ZrSi₅C₆ (R3), C-site N (site 4 of 4), with 16.7% nitrogen by PBE => computed widest gap near the Fermi level 1.119 eV, computed gap between filled and empty levels 0.000 eV
WMo5 (C2/m), (100) surface, 7.7 Å film by PBEsol => density of states within about 0.2 eV of the Fermi level 0.980 states/eV per atom
ordered Ga₀.₅Al₀.₅P (P3m1), neutral Al vacancy defect, vs. pure elements, 36 atoms/cell by SevenNet-0 (machine-learned potential) => formation energy 3.38 eV
(110)-oriented 3C-AlN surface, film thickness 7.8 Å by LDA (remark: doubtful: it includes the strain energy of another functional's geometry) => surface energy 2.63 J/m2
Fe₄YTb (F4̄3m), Y-site Zr, site fraction 1/4 by PBEsol (remark: doubtful) => density of states within about 0.4 eV of the Fermi level 1.900 states/eV per atom, spin polarisation near the Fermi level -55.84 %
ScInAlN3 (P3m1), neutral Al vacancy, 24-atom cell, from the pure elements by PBEsol (remark: doubtful: it includes the strain energy of another functional's geometry) => formation energy 7.53 eV
(100)-oriented LaTeF surface (P4/nmm), film thickness 10.6 Å by r2SCAN+rVV10 => ionization energy 4.45 eV
(100)-oriented rutile SnO₂ surface (P4₂/mnm), film thickness 4.8 Å by HSE06@PBE => ionization energy 9.34 eV; vs expt.: SnO2 (rutile, P42/mnm): ionisation energy = 8.5 eV